First-principles data

r²SCAN predicts that Cr3Si-type V3As has a mean atomic volume of 13.1 A^3/atom.

r2SCAN+D3(BJ) gives 1T-TaSe2 (space group P-3m1) a mean atomic volume of 22.1 A^3/atom. In the lab, TaSe2 (P63/mmc) shows a volume of 21.75 Å³/atom (diffraction).

PBEsol gives Ta6WMo (space group I4/mmm) a mean atomic volume of 17.0 A^3/atom.

optPBE-vdW predicts that BN (space group P-6m2) has a mean atomic volume of 9.2 A^3/atom. Measurements on BN (F-43m) find a volume of 5.91 Å³/atom (diffraction).

HSE06 gives CuMg2As2O8 (space group P-1) a mean atomic volume of 12.1 A^3/atom.

GAM gives CuRhCa3 (space group Pmmn) (remark: doubtful: it relaxed to a cell whose proportions differ from the given one's by over 8%) a mean atomic volume of 26.7 A^3/atom.

PET-OMAD-S (machine-learned potential) gives Nb (space group Im-3m) a mean atomic volume of 17.5 A^3/atom. In the lab, it shows a volume of 17.98 Å³/atom (diffraction).

PBEsol predicts that Ta2FeInO8 (space group Cm) has a mean atomic volume of 13.6 A^3/atom.

PBEsol gives Au2PdMg8 (space group Immm) a mean atomic volume of 18.9 A^3/atom.

PET-OMAD-S (machine-learned potential) predicts that Sc2AuGa3 (space group P3m1) has a mean atomic volume of 17.8 A^3/atom.

r²SCAN gives CoRh4Ir5 (space group P4/mmm) (remark: doubtful) a mean atomic volume of 13.7 A^3/atom.

MACE-MPA-0 (machine-learned potential) gives Sn2YMg (space group I4/mmm) a mean atomic volume of 25.2 A^3/atom.

optPBE-vdW predicts that AgCaSr (space group I4mm) has a mean atomic volume of 34.0 A^3/atom.

PBEsol gives HgCd3MgTe5 (space group Cm) a mean atomic volume of 34.1 A^3/atom.

HSE06+D3 predicts that Te2O2SeS (space group Pm) has a mean atomic volume of 20.5 A^3/atom.

r²SCAN gives Au9Ti (space group C2/m) a mean atomic volume of 17.3 A^3/atom.

r²SCAN gives CaSr5 (space group P-62m) a mean atomic volume of 54.5 A^3/atom.

PET-OMat-S (machine-learned potential) predicts that Pb3In3Cu4Ti6 (space group Amm2) has a mean atomic volume of 18.4 A^3/atom.

PET-OMat-S (machine-learned potential) predicts that La4Ba4Sb3As (space group Amm2) has a mean atomic volume of 37.7 A^3/atom.

MS0 predicts that Ca5Bi2O2 (space group P4/mmm) has a mean atomic volume of 24.5 A^3/atom.

PET-OMat-S (machine-learned potential) predicts that Zr5Te4 (space group I4/m) has a mean atomic volume of 25.4 A^3/atom. As measured, it has a volume of 24.74 Å³/atom (293 K, diffraction).

r2SCAN+rVV10 gives Al3Cu2CoZrSc2 (space group Amm2) a mean atomic volume of 16.2 A^3/atom.

HSE06 gives ordered Sn0.25Ge0.75Se2 (space group C2) a mean atomic volume of 29.9 A^3/atom.

PBEsol gives BiLi9Sb2 (space group Immm) a mean atomic volume of 17.5 A^3/atom.